DFT results

zinc-blende AlP (space group F-43m), +3% biaxial strain in the (001) plane, other dimensions held
functional: GW (G0W0@PBE)
theoretical minimum direct band gap: 3.579 eV
observed: unstrained AlP (zincblende, F-43m): smallest direct gap = 3.62 eV (300 K, excitonic gap, photoluminescence)

rock salt sodium fluoride
functional: HSE06@PBE
theoretical minimum direct band gap: 8.442 eV
observed: band gap = 11.5 eV

boron nitride (space group P-6m2)
functional: GW (G0W0@PBE)
theoretical minimum direct band gap: 6.121 eV
observed: BN (hexagonal (h-BN), P63/mmc): smallest direct gap = 6.45 eV (film, doped, 300 K, photocurrent excitation spectroscopy)

carborundum (space group P-6m2)
functional: HSE06@PBE
theoretical minimum direct band gap: 3.846 eV
observed: SiC (3C, F-43m): smallest direct gap = 6.0 eV (298 K)

zinc blende cadmium(II) telluride (space group F-43m), -1.2% isotropic strain within the (001) plane
functional: PBE0
theoretical minimum direct band gap: 2.131 eV
observed: unstrained CdTe (F-43m): band gap = 1.44 eV (298 K)

sphalerite (zinc monosulfide), +3% strain along the [001] axis, no transverse cell relaxation
functional: HSE06@PBE
theoretical minimum direct band gap: 3.205 eV
observed: unstrained ZnS (β, F-43m): band gap = 3.6 eV (0 K)

zinc blende boron monophosphide
functional: PBE+D3
theoretical minimum direct band gap: 3.415 eV
observed: BP (F-43m): smallest direct gap = 4.25 eV (film, photo- and electroreflectance)

ScInGaN3 (space group P3m1)
functional: PBE
theoretical minimum direct band gap: 1.583 eV

BeTe (space group F-43m), at 0.5 GPa
functional: GW (G0W0@PBE)
theoretical minimum direct band gap: 4.709 eV
observed: BeTe (F-43m) at ambient pressure: smallest direct gap = 4.1 eV (298 K)

RbYS2 (space group R-3m), -3% isotropic strain within the (0001) plane
functional: PBEsol
theoretical minimum direct band gap: 2.576 eV

half-Heusler LiMgP (space group F-43m)
functional: B3LYP
theoretical minimum direct band gap: 3.857 eV

MgCdSe2 (space group P-4m2)
functional: LDA
theoretical minimum direct band gap: 1.513 eV

rock salt magnesium monoxide, +2.4% isotropic strain within the (001) plane
functional: r²SCAN+D3(BJ)
theoretical minimum direct band gap: 5.487 eV
observed: unstrained MgO (magnesia, Fm-3m): band gap = 7.8 eV

CdZnSe2 (space group P-4m2)
functional: MS2
theoretical minimum direct band gap: 1.181 eV
observed: CdZnSe2 (alloy, F-43m): band gap = 2.1 eV (experimental value quoted from Adachi's 2009 compilation)

AlBPSb (space group P3m1), at 6 GPa
functional: r2SCAN
theoretical minimum direct band gap: 1.636 eV

Al2AsSb (space group P-4m2), uniaxial [001] strain of +2.4%
functional: HSE06
theoretical minimum direct band gap: 1.406 eV